Computed values

[DFT (r2SCAN)] MgHe2TiF6 in Fm-3m (remark: without LO-TO splitting): highest phonon wavenumber at q = 0 (without LO–TO splitting) = 672 cm-1
[DFT (PBEsol)] monoclinic K2CuGaF6 in C2/m (remark: without LO-TO splitting): highest phonon wavenumber at q = 0 (without LO–TO splitting) = 573 cm-1
[DFT (r2SCAN)] anti-ThCr2Si2-type La2BiO2, biaxial ε_∥ = +1.6%, (001) plane (remark: without LO-TO splitting): highest phonon wavenumber at q = 0 (without LO–TO splitting) = 412 cm-1
[DFT (PBEsol)] trigonal WTi2SiC4 in P3m1 (remark: without LO-TO splitting): highest phonon wavenumber at q = 0 (without LO–TO splitting) = 788 cm-1
[SevenNet-0 (machine-learned potential)] cubic TiNi4Cu in F-43m (remark: without LO-TO splitting): highest phonon wavenumber at q = 0 (without LO–TO splitting) = 422 cm-1
[DFT (r2SCAN)] rhombohedral Ge4C in R3m, biaxially strained by +3% in the (0001) plane, cell otherwise fixed (remark: without LO-TO splitting): highest phonon wavenumber at q = 0 (without LO–TO splitting) = 620 cm-1
[DFT (r2SCAN)] rhombohedral ordered Cd0.5Hg0.5S in R3m (remark: without LO-TO splitting): highest phonon wavenumber at q = 0 (without LO–TO splitting) = 291 cm-1
[DFT (PBEsol)] cubic NiCuTe in F-43m (remark: without LO-TO splitting): highest phonon wavenumber at q = 0 (without LO–TO splitting) = 225 cm-1
[rVV10] trigonal WPtS3Te in P3m1, same cell size and shape as VPtS3Te (remark: without LO-TO splitting): highest phonon wavenumber at q = 0 (without LO–TO splitting) = 321 cm-1
[SG4] tetragonal Sc2AgGa in P4/mmm (remark: without LO-TO splitting): highest phonon wavenumber at q = 0 (without LO–TO splitting) = 243 cm-1
[PET-MAD-S 1.6 (machine-learned potential)] tetragonal NbVC in P4/nmm (remark: without LO-TO splitting): highest phonon wavenumber at q = 0 (without LO–TO splitting) = 670 cm-1
[DFT (r2SCAN)] trigonal ordered PbHg2S0.5Te2.5 in P3m1, same cell size and shape as Cd2Hg4STe5 (remark: without LO-TO splitting): highest phonon wavenumber at q = 0 (without LO–TO splitting) = 194 cm-1
[DFT (PBEsol)] tetragonal K2CdSnS4 in I-42m, at 3 gigapascals (remark: without LO-TO splitting): highest phonon wavenumber at q = 0 (without LO–TO splitting) = 359 cm-1
[rVV10] rhombohedral LaHBr2 in R3m, same cell size and shape as LaHCl2 (remark: without LO-TO splitting): highest phonon wavenumber at q = 0 (without LO–TO splitting) = 1062 cm-1
[r²SCAN+D3(BJ)-ATM] orthorhombic CaMgO2 (calcium magnesium oxide) in Pmmn, biaxial ε_∥ = +2.4%, (001) plane (remark: without LO-TO splitting): highest phonon wavenumber at q = 0 (without LO–TO splitting) = 538 cm-1
[MACE-MPA-0 (machine-learned potential)] tetragonal MgAgCu2 in I4/mmm (remark: without LO-TO splitting): highest phonon wavenumber at q = 0 (without LO–TO splitting) = 264 cm-1
[DFT (r2SCAN)] stannite copper cadmium tin sulfide in I-42m, under uniaxial strain of +2.4% in the [001] direction (remark: without LO-TO splitting): highest phonon wavenumber at q = 0 (without LO–TO splitting) = 342 cm-1
[PET-OMat-S+D3(BJ) (machine-learned potential)] zincblende indium nitride, biaxial ε_∥ = +1.6%, (001) plane (remark: without LO-TO splitting): highest phonon wavenumber at q = 0 (without LO–TO splitting) = 445 cm-1; vs experiment: InN (F-43m): highest zone-centre phonon 457 cm⁻¹ (film, Raman scattering)
[DFT (r2SCAN)] B19 TiPd in Pmma (remark: without LO-TO splitting): highest phonon wavenumber at q = 0 (without LO–TO splitting) = 244 cm-1
[PET-OMat-S (machine-learned potential)] Sc2NiAs in Amm2, -3% biaxial strain in the (001) plane, other dimensions held (remark: without LO-TO splitting): highest phonon wavenumber at q = 0 (without LO–TO splitting) = 289 cm-1
[DFT (PBEsol)] monoclinic Ta10ZrV in C2/m (remark: without LO-TO splitting): highest phonon wavenumber at q = 0 (without LO–TO splitting) = 192 cm-1
[optPBE-vdW] CaSn2 in P-3m1, +4.5% uniaxial strain along [11-20] (remark: without LO-TO splitting): highest phonon wavenumber at q = 0 (without LO–TO splitting) = 152 cm-1
[rev-vdW-DF2] monoclinic ordered Ba0.25Sr0.5Ca0.25Te in P2/m (remark: without LO-TO splitting): highest phonon wavenumber at q = 0 (without LO–TO splitting) = 171 cm-1
[DFT (r2SCAN)] hexagonal EuSi2 (europium disilicide) in P6/mmm (remark: not the ground state; doubtful: differences from other cells or methods may come from unequal k-meshes, smearings or other settings; without LO-TO splitting): highest phonon wavenumber at q = 0 (without LO–TO splitting) = 417 cm-1
[MACE-MPA-0 (machine-learned potential)] orthorhombic B3N2P in Imm2, biaxial ε_∥ = +2.4%, (100) plane (remark: doubtful: it relaxed to a cell whose proportions differ from the given one's by over 8%; without LO-TO splitting): highest phonon wavenumber at q = 0 (without LO–TO splitting) = 699 cm-1
[DFT (r2SCAN)] monoclinic CoPt2Ni in P2/m, biaxial ε_∥ = -1.2%, (001) plane (remark: without LO-TO splitting): highest phonon wavenumber at q = 0 (without LO–TO splitting) = 265 cm-1
[DFT (r2SCAN)] rhombohedral ZnSiAs2 (zinc silicon arsenide) in R3m, at 1.5 gigapascals (remark: without LO-TO splitting): highest phonon wavenumber at q = 0 (without LO–TO splitting) = 449 cm-1
[PET-OMat-S (machine-learned potential)] thortveitite-type magnesium pyrophosphate (remark: without LO-TO splitting): highest phonon wavenumber at q = 0 (without LO–TO splitting) = 1093 cm-1
[DFT (PBEsol)] rhombohedral ordered Sr2NBr0.5I0.5 in R-3m (remark: without LO-TO splitting): highest phonon wavenumber at q = 0 (without LO–TO splitting) = 421 cm-1
[hybrid DFT (HSE06)] V3C2N in Immm (remark: without LO-TO splitting): highest phonon wavenumber at q = 0 (without LO–TO splitting) = 713 cm-1
[DFT (PBEsol)] Hg4ZnS5 in R3m (remark: without LO-TO splitting): highest phonon wavenumber at q = 0 (without LO–TO splitting) = 315 cm-1
[PET-OMat-S (machine-learned potential)] BaCaSbBr in R-3m (remark: without LO-TO splitting): highest phonon wavenumber at q = 0 (without LO–TO splitting) = 179 cm-1